Simulation summary

With AM05, we obtain for ordered Si0.1Ge0.9 in #119 an atomic volume of 22.5 A^3/atom.

Calculations on ordered Mg0.25Zn0.75Te in #215 with DFT-PBEsol yield an atomic volume of 29.2 A^3/atom.

Calculations on Ti2Sn in P63/mmc with OFR2 yield an atomic volume of 17.9 A^3/atom. As measured, it has a volume of 17.81 Å³/atom (diffraction).

With DFT-PBEsol, we obtain for SnBePAs in #24 an atomic volume of 20.7 A^3/atom.

With DFT-PBEsol, we obtain for ordered Sr0.5Ca0.5S in #123 (+3% equibiaxial strain in (001)) an atomic volume of 25.8 A^3/atom.

Calculations on RbKAsOF5 in #44 with SevenNet-0+D3(BJ) (machine-learned potential) yield an atomic volume of 16.6 A^3/atom.

Calculations on GaZr5 in #123 with HISS yield an atomic volume of 22.2 A^3/atom.

Calculations on Ti2Ba3S7 in #139 with HISS yield an atomic volume of 23.8 A^3/atom.

With MEAM (force field), we obtain for Pt (ε_[001] = +1%, uniaxial) an atomic volume of 15.1 A^3/atom. When unstrained Pt (Fm-3m) is measured, the volume is 15.09 Å³/atom (diffraction).

Calculations on infinite-layer SrCuO2 in P4/mmm with SOGGA yield an atomic volume of 12.9 A^3/atom.

Calculations on hcp Au in P63/mmc with SevenNet-0 (machine-learned potential) yield an atomic volume of 18.2 A^3/atom. When it is measured, the volume is 17.77 Å³/atom (diffraction).

With B3PW91, we obtain for ZnCdPbMgTe4 in #10 an atomic volume of 29.2 A^3/atom.

Calculations on SnPbSeTe in #166 with PET-OMat-S (machine-learned potential) yield an atomic volume of 31.4 A^3/atom.

With DFT-PBEsol, we obtain for HfCoNiSi3 in R3m (-0.5% biaxial strain in the (0001) plane) an atomic volume of 14.2 A^3/atom.

With vdW-DF2, we obtain for Ag2MgGeS4 in #121 an atomic volume of 25.1 A^3/atom.

With DFT-PBEsol, we obtain for WTiC in #157 an atomic volume of 12.3 A^3/atom.

With DFT-r2SCAN, we obtain for epsilon-Ni3N an atomic volume of 9.6 A^3/atom.

Calculations on MnCoAl in P4/nmm with MACE-MPA-0 (machine-learned potential) yield an atomic volume of 11.5 A^3/atom.

With MS2, we obtain for W3Te4 in #176 (ε_[1-100] = +3%, uniaxial) an atomic volume of 23.3 A^3/atom.

Calculations on Pt2Ti in #63 with EAM (force field) yield an atomic volume of 15.8 A^3/atom.

With DFT-PBEsol, we obtain for PtCo2Fe in #123 an atomic volume of 11.9 A^3/atom.

With DFT (LDA), we obtain for BiCu2CsCl6 in #148 an atomic volume of 30.5 A^3/atom.

With r2SCAN+D3(BJ), we obtain for ordered In0.75Ga0.25Te0.5S0.5 in #8 an atomic volume of 30.6 A^3/atom.

With rev-vdW-DF2, we obtain for SnZn2PdBa in #44 (pressure: 2 GPa) an atomic volume of 23.3 A^3/atom.

Calculations on CdSrOSe in #186 with MACE-MPA-0 (machine-learned potential) yield an atomic volume of 23.7 A^3/atom.

With r2SCAN+SOC, we obtain for NbVP2 in #164 an atomic volume of 14.7 A^3/atom.

With TM, we obtain for ordered Ti0.5Zr1.5Pd in #99 an atomic volume of 18.8 A^3/atom.

Calculations on Pt9TiHf2 in #164 (-0.75% equibiaxial strain in (0001)) with DFT-HSE06 yield an atomic volume of 15.5 A^3/atom.

With MACE-MPA-0 (machine-learned potential), we obtain for ordered PbHf0.5Zr0.5O3 in #146 (remark: doubtful: it relaxed to a cell whose proportions differ from the given one's by over 8%) an atomic volume of 19.6 A^3/atom.

Calculations on In2Al5As4P3 in R3m with GFN1-xTB (tight binding) yield an atomic volume of 22.7 A^3/atom.

Calculations on MgSc2HfO6 in R3 with DFT-r2SCAN yield an atomic volume of 11.6 A^3/atom.

With rVV10, we obtain for Cu2SiO3 in #36 (+1.6% equibiaxial strain in (100)) an atomic volume of 13.4 A^3/atom.